{"formula": "monoclinic Y4Zr2C5N", "sg": "No. 8", "xc": "HSE06 hybrid DFT", "DOS near EF (about ±0.4 eV) [states/eV per atom]": 0.413, "ΔH_mix relative to Y2ZrN3 (P-3m1) and Y2ZrC3 (P-3m1) [meV per atom]": -1.535}
{"formula": "monoclinic In4SeS5", "sg": "No. 8", "xc": "rVV10", "hole effective mass (harmonic mean over directions) [mₑ]": 0.691, "largest normal-mode wavenumber at the simulation cell's Brillouin-zone center [cm⁻¹]": 293.3, "ΔH_mix relative to In2S3 (Cm) and In2Se3 (Cm) [meV per atom]": 3.694}
{"formula": "W2CrS4Se2", "sg": "P3m1", "xc": "rVV10", "mean atomic volume [Å3/atom]": 19}
{"formula": "rhombohedral Sc2SeO", "sg": "No. 166", "xc": "r2SCAN meta-GGA", "mean atomic volume [Å3/atom]": 15}
{"formula": "tetragonal LaSb2O4I", "sg": "No. 123", "xc": "AM05", "theoretical energy band gap [eV]": 0.6}
{"formula": "rhombohedral Ge4Sn", "sg": "No. 160", "xc": "r2SCAN meta-GGA", "mean atomic volume [Å3/atom]": 25}
{"formula": "rhombohedral Nb-W compound Nb2W5", "sg": "No. 166", "xc": "PET-OMAD-S (machine-learned potential)", "elastic stiffness coefficient c44 [GPa]": 96.90, "νH": 0.332, "vL (polycrystal) [km/s]": 4.825, "vt (polycrystal) [km/s]": 2.423, "elastic Debye temperature θD [K]": 319.8}
{"formula": "tetragonal scandium palladium silicide (ScPd2Si2)", "sg": "No. 139", "xc": "SevenNet-l3i5 (machine-learned potential)", "lowest ω_opt(Γ) (< 0 if imaginary) [cm⁻¹]": 100.2}
{"formula": "cubic Zr-Co-Ni compound ZrCoNi4", "sg": "No. 216", "case": "under 2.5 GPa pressure", "xc": "HSE06 hybrid DFT", "mean atomic volume [Å3/atom]": 12}
{"formula": "tetragonal cadmium selenide (CdSe)", "sg": "No. 136", "experiment": "CdSe (P63mc): band gap = 1.8 eV (295 K)", "xc": "Hartree-Fock", "theoretical energy band gap [eV]": 7.7}
{"formula": "monoclinic sodium nickel oxide (NaNiO2)", "sg": "No. 14", "experiment": "NaNiO2 (monoclinic Jahn-Teller distorted layered structure, C2/m): ordered moment = 1 μB (powder, for Ni, neutron diffraction)", "xc": "DFT-LDA", "DOS near EF (about ±0.2 eV) [states/eV per atom]": 0.310, "spin polarization P close to the Fermi level [%]": 68.95, "largest on-site spin moment [Bohr magnetons]": 0.672}
{"formula": "Cu3Au-type TiIr3", "case": "under 10 GPa pressure", "xc": "r2SCAN meta-GGA", "lowest ω_opt(Γ) (< 0 if imaginary) [cm⁻¹]": 139.4}
{"formula": "Si2MoVN4", "sg": "P3m1", "xc": "MACE-MPA-0 (machine-learned potential)", "enthalpy of formation [eV per atom]": -0.5}
{"formula": "trigonal MoWSi2C4", "sg": "No. 156", "xc": "PET-OMAD-S (machine-learned potential)", "elastic stiffness coefficient c44 [GPa]": 61.88, "νH": 0.331, "vL (polycrystal) [km/s]": 7.012, "vt (polycrystal) [km/s]": 3.525, "elastic Debye temperature θD [K]": 522.0}
{"formula": "ZrNi2Ag3", "sg": "P6/mmm", "xc": "HSE03", "mean atomic volume [Å3/atom]": 17}
{"formula": "triclinic Na2CdZn3AlGaS8", "sg": "No. 1", "xc": "DFT-LDA", "theoretical lowest direct bandgap [eV]": 2.155}
{"formula": "orthorhombic Zn3Se2Te", "sg": "No. 25", "xc": "DFT-LDA", "theoretical lowest direct bandgap [eV]": 0.876}
{"formula": "cubic Zr-Nb-V-W compound ZrNbVW", "sg": "No. 216", "xc": "r2SCAN meta-GGA", "DOS near EF (about ±0.2 eV) [states/eV per atom]": 1.435, "average vF [10⁵ m/s]": 4.245, "ħω_p (directional average) [eV]": 6.734, "direction-averaged resistivity scaling figure of merit (ρ0λ) [10⁻¹⁶ Ω m²]": 5.262}
{"formula": "tetragonal europium silver silicide (EuAg2Si2)", "sg": "No. 139", "xc": "DFT (PBEsol)", "total magnetic moment per atom [μB/atom]": 1.4}
{"formula": "tetragonal Ni4BP", "sg": "No. 123", "xc": "SevenNet-l3i5 (machine-learned potential)", "mean atomic volume [Å3/atom]": 11}
{"formula": "monoclinic AsBi4P", "sg": "No. 8", "xc": "HSE06+D3(BJ)", "mean atomic volume [Å3/atom]": 28}
{"formula": "tetragonal Pd-In-Ga compound Pd2InGa", "sg": "No. 123", "xc": "SevenNet-l3i5 (machine-learned potential)", "elastic stiffness coefficient c44 [GPa]": 20.75, "νH": 0.453, "vL (polycrystal) [km/s]": 3.699, "vt (polycrystal) [km/s]": 1.087, "elastic Debye temperature θD [K]": 144.8}
{"formula": "Sr2ZnPAs", "sg": "P21/m", "xc": "r2SCAN meta-GGA", "electron effective mass [mₑ]": 0.57}
{"formula": "VWRhPt", "sg": "Pmmm", "case": "+3% shear strain between [100] and [001]", "xc": "r2SCAN meta-GGA", "lowest ω_opt(Γ) (< 0 if imaginary) [cm⁻¹]": 103.6}
{"formula": "tetragonal AlB2N3", "sg": "No. 119", "case": "+0.75% isotropic strain within the (110) plane", "xc": "PBEsol+D3(BJ)", "strain energy Es [meV per atom]": 1.447, "mean biaxial stress (tension positive) [GPa]": 4.228}
{"formula": "Na5Sn2", "sg": "R-3m", "xc": "BEEF-vdW", "enthalpy of formation [eV per atom]": -0.2}
{"formula": "hexagonal zirconium titanium carbide (ZrTiC)", "sg": "No. 189", "xc": "r2SCAN meta-GGA", "enthalpy of formation [eV per atom]": -0.4}
{"formula": "tetragonal GeTe3", "sg": "No. 123", "xc": "DFT (PBEsol)", "remark": "without LO-TO splitting", "highest Γ-point phonon frequency [cm⁻¹]": 169}
{"formula": "monteponite (CdO)", "case": "-0.8% isotropic strain within the (001) plane", "xc": "DFT (PBEsol)", "DOS near EF (about ±0.2 eV) [states/eV per atom]": 0.205, "average vF [10⁵ m/s]": 2.258, "strain energy Es [meV per atom]": 1.196, "mean biaxial stress (tension positive) [GPa]": -1.810}
{"formula": "monoclinic Hf2ZrSSe5", "sg": "No. 8", "xc": "rVV10", "theoretical lowest direct bandgap [eV]": 1.190}
{"formula": "trigonal Cs2Sn2PSb", "sg": "No. 156", "xc": "optB86b-vdW", "electron effective mass [mₑ]": 0.38}
{"formula": "Sr3Ga2S6", "sg": "I4/mmm", "xc": "DFT (PBEsol)", "DOS near EF (about ±0.4 eV) [states/eV per atom]": 0.164, "GH [GPa]": 12.62, "Young's modulus (Voigt–Reuss–Hill average) [GPa]": 35.26, "elastic stiffness coefficient c11 [GPa]": 75.29, "elastic stiffness coefficient c12 [GPa]": 71.93, "elastic stiffness coefficient c13 [GPa]": 29.40}